First-principles data

HSE06@PBE run on ordered Al0.75Ga0.25N (P3m1, #156), 1.5 GPa finished: calculated band gap = 4.52 eV [lab value: Al0.75Ga0.25N (alloy, P63mc): band gap = 5.2 eV (film, doped, 295 K, photoluminescence)]
HSE06@PBE run on GaAlO3 (R3c), -2% biaxial strain in the (0001) plane finished: calculated band gap = 5.64 eV [lab value: GaAlO3 (alloy, R-3c): band gap = 6.45 eV (film, XPS energy-loss onset)]
GGA-PBE run on La3Ge2N3O4 (Immm) finished: calculated band gap = 0.29 eV
GGA-PBEsol run on ordered Sc0.5Ga0.5N (P3m1, #156) finished: calculated band gap = 2.15 eV
GGA-PBEsol run on LiAsCr4O8 (I-4m2, #119), +1% biaxial strain parallel to (001), zero out-of-plane strain finished: calculated band gap = 0.70 eV
GGA-PBE run on hexagonal Pd2Ge (P-62m), +3% biaxial strain in the (10-10) plane finished: calculated band gap = 0.00 eV
HSE06@PBE run on MgCd5O6 (magnesium cadmium oxide) (Cm, #8) finished: calculated band gap = 1.35 eV
GGA-PBEsol run on ordered NiGe0.25Si0.75 (Pm, #6), biaxial ε∥ = -1.2%, (001) plane finished: calculated band gap = 0.00 eV
GGA-PBEsol run on PbSi3C3Sn (P3m1, #156) finished: calculated band gap = 0.00 eV
r²SCAN run on LiMnF3 (lithium manganese fluoride) (P2_13, #198) (remark: not the ground state) finished: calculated band gap = 2.74 eV
HSE06@PBE run on Mg4CBr4 (I4/mmm, #139), 6 GPa finished: calculated band gap = 2.14 eV
PBEsol0 run on ordered In0.25Al0.75P (Amm2, #38), lattice fixed to that of InAl3As4 finished: calculated band gap = 2.79 eV
GGA-PBEsol run on GeSb2SeTe3, atomically thin sheet finished: calculated band gap = 0.21 eV
HSE06@PBE run on SnO2 (tin oxide) (P2_1, #4) finished: calculated band gap = 3.73 eV [lab value: SnO2 (P42/mnm): band gap = 3.59 eV]
AM05 run on KYSn2O6 (potassium yttrium tin oxide) (I-42m, #121) finished: calculated band gap = 1.59 eV
PBE0 run on tetragonal ZrOS (P4/nmm, #129) finished: calculated band gap = 2.24 eV
r²SCAN run on CdCu2GeTe4 (I-4, #82) finished: calculated band gap = 0.00 eV
GGA-PBE run on GeBi2Te4, atomically thin sheet, εyy = +1.6%, other strain components zero, y in-plane and ⊥ shortest lattice vector finished: calculated band gap = 0.88 eV
r2SCAN+D3(BJ) run on bulk Janus 2H-MoSSe, 1 GPa finished: calculated band gap = 0.84 eV [lab value: MoSSe (Janus 1H monolayer, P3m1): optical gap = 1.75 eV (monolayer, 77 K, photoluminescence)]
HSE06@PBE run on LaYAl2O6 (P4/mmm) finished: calculated band gap = 4.86 eV
revPBE run on VCuO2 (vanadium copper oxide) (P6_3/mmc, #194), 3 GPa finished: calculated band gap = 0.00 eV
r²SCAN run on NaY2ScS4 (sodium yttrium scandium sulfide) (C2/m, #12), -1.5% axial strain in the [010] direction finished: calculated band gap = 0.00 eV
HSEsol run on PbSnZr2Ba4O12 (I4/mmm, #139), +1.12% shear, axes [110] and [001] finished: calculated band gap = 2.65 eV
GGA-PBE run on ZrSiO4 (P21/m) finished: calculated band gap = 4.12 eV [lab value: ZrSiO4 (phase not stated): band gap = 6.5 eV (approximate)]